crystal & symmetry & system & method & result & measured \\
\hline
Co$_{5}$CuTi$_{6}$ & Cmmm, orthorhombic & (100) biaxial strain, ε = -1% & MACE-MPA-0 (machine-learned potential) & E(ε) − E(0) 1.696 meV atom⁻¹; average in-plane normal stress (+ tensile, − compressive) -2.066 GPa & - \\
Cu3SbSe4 & I-42m & +1% uniaxial strain along [001] & DFT (PBEsol) & volume 22.1 Å^3/atom & unstrained Cu3SbSe4 (I-42m): volume = 22.59 Å³/atom (diffraction) \\
FeNi$_{3}$ & I4/mmm, tetragonal & - & DFT (PBEsol) & D(E) averaged from about 0.2 eV below to about 0.2 eV above E$_{F}$ 0.993 states/eV per atom; mean Fermi speed 2.408 10⁵ m/s; spin polarisation near the Fermi level -66.76 %; Hill-averaged shear modulus G$_{H}$ 107.2 GPa; Young's modulus (Voigt–Reuss–Hill average) 277.4 GPa; C$_{11}$ 309.3 GPa & - \\
CdAg$_{3}$ & Pm$\bar{3}$m, cubic & - & vdW-DF-cx & D(E) averaged from about 0.2 eV below to about 0.2 eV above E$_{F}$ 0.261 states/eV per atom; mean Fermi speed 13.11 10⁵ m/s; Hill-averaged shear modulus G$_{H}$ 31.64 GPa; Young's modulus (Voigt–Reuss–Hill average) 86.21 GPa; C$_{11}$ 121.0 GPa; C$_{12}$ 95.86 GPa & - \\